Computed values

Calculations on Ti$_3$C$_2$F (P$\bar{4}$m2, no. 115) with BLYP (remark: doubtful: it includes the strain energy of another functional's geometry) yield a formation energy per atom of -0.98 eV per atom.

With PBEsol, we obtain for the neutral O vacancy (VO) (site 3 of 4) in Nb$_2$ZrCaO$_8$ (C2, no. 5) (pure-element reservoirs, 24-atom supercell) (remark: doubtful: it includes the strain energy of another functional's geometry) a formation enthalpy of 5.93 eV.

With SevenNet-0 (machine-learned potential), we obtain for the (101) Mn$_2$LaSi$_2$ surface (I4/mmm, no. 139) (7.5 Å thick layer) a surface energy of 1.26 J/m2.

With r2SCAN, we obtain for SnCu$_3$ (P6$_3$/mmc, no. 194) a mean atomic volume of 14.1 Å3/atom. Measurements on SnCu3 (Cmcm) find a volume of 14.28 Å³/atom (293 K, diffraction).

With r2SCAN, we obtain for Pb$_2$K$_4$P$_2$BrCl (Immm, no. 71) (remark: doubtful: the k-mesh, or the interpolation on it, may be too coarse) a maximum zone-centre vibrational frequency of the computational cell of 286.1 cm⁻¹.

With LDA, we obtain for TiTaNbAl9 (Cm) an electronic density of states near the Fermi level (within about 0.4 eV) of 0.270 states/eV per atom and a mixing energy relative to TiNb$_2$Al$_9$ and TiTa$_2$Al$_9$ in the C2/m structure of -0.354 meV per atom.

Calculations on the (11-20) surface of In2GaAl2As5 (R3m) (4.1 Å film) with PBEsol yield an ionisation energy of 5.38 eV.

Calculations on a freestanding sheet of CdCaBr$_4$ (P2/m, no. 10) (3-layer slab) with PBE+D3(BJ) yield an ionisation energy of 7.34 eV.